* CdS (cadmium sulfide) [No. 156]: HSE06+D3 cell volume per atom 24.0 A^3/atom [expt.: CdS (F-43m): volume = 24.81 Å³/atom (diffraction)]
* GeSeF₂ [No. 119]: r2SCAN+D4 cell volume per atom 18.8 A^3/atom
* Nb₂CI₂ [No. 164]: r2SCAN+rVV10 cell volume per atom 21.3 A^3/atom
* LiBe₂B₄ [No. 71]: r2SCAN meta-GGA cell volume per atom 7.8 A^3/atom
* GdIr₄B₄ [No. 86]: r2SCAN meta-GGA cell volume per atom 12.8 A^3/atom
* Cu₂ZnSiSe₄ (copper zinc silicon selenide) [No. 31]: r2SCAN meta-GGA cell volume per atom 21.1 A^3/atom
* Ag2HgI4 [I-42m]: r2SCAN meta-GGA cell volume per atom 38.5 A^3/atom [expt.: Ag2HgI4 (I-4): volume = 36.01 Å³/atom (diffraction)]
* Cs₂TlScI₆ [No. 225]: r2SCAN meta-GGA cell volume per atom 48.2 A^3/atom
* Zr₃P₂Te [No. 166]: DFT (PBEsol) cell volume per atom 19.8 A^3/atom
* K₂CoTlH₆ [No. 225]: DFT (PBE) cell volume per atom 13.5 A^3/atom
* BaS2 [C2/c]: HSE06 hybrid DFT cell volume per atom 29.7 A^3/atom [expt.: volume = 29.04 Å³/atom (diffraction)]
* AgHgGaSe3 [C2221]: r2SCAN+rVV10 cell volume per atom 25.3 A^3/atom